Calculated properties

crystal	symmetry	case	functional	result	observed
alpha-SnS	-	-	OFR2	longitudinal elastic wave velocity 3.44 km/s; shear-wave speed 2.02 km/s; Debye temperature θD 227 K	longitudinal speed of sound 3715 m/s, or 3.715 km/s (ultrasonic pulse echo), transverse speed of sound 1701 m/s (ultrasonic pulse echo), Debye temperature 190 K (effective lattice temperature seen by Sn, high-temperature region, 119Sn Mössbauer recoil-free fraction)
PtS	P42/mmc	-	optB86b-vdW	lattice parameter a 3.495 Å; cell length c 6.137 Å	a = 3.47, c = 6.11 Å (X-ray powder diffraction)
CuMnO2	C2/m	-	r²SCAN+D3	G (polycrystalline average) 45.2 GPa; Young's modulus of a randomly oriented polycrystal 122 GPa; polycrystalline Poisson's ratio ν 0.349; stiffness matrix element C11 138 GPa; stiffness matrix element C12 61.9 GPa; stiffness matrix element C13 97.1 GPa	-
2H-MoSe2	P6_3/mmc	-	optB88-vdW	bulk modulus B0 47 GPa	bulk modulus 45.7 GPa
B2 TiCo	Pm-3m	-	DFT-PBEsol	bulk modulus B0 181 GPa	bulk modulus 154 GPa
LiNO3	R-3c	-	DFT-r2SCAN	heat of formation -1.0 eV/atom	formation enthalpy -482.9 kJ/mol (298.15 K, National Bureau of Standards evaluation of thermochemical measurements)
Rb3Ti3O(PO4)3(P2O7)	Pca2_1	with r2SCAN cell and atomic positions	DFT-HSE06	calculated Eg 4.3 eV	band gap 3.54 eV (orthorhombic, UV-Vis diffuse reflectance)
rock-salt NaBr	-	-	RPBE	clamped-ion dielectric permittivity ε(∞) 2.68	electronic permittivity 2.6 (table mostly at 300 K)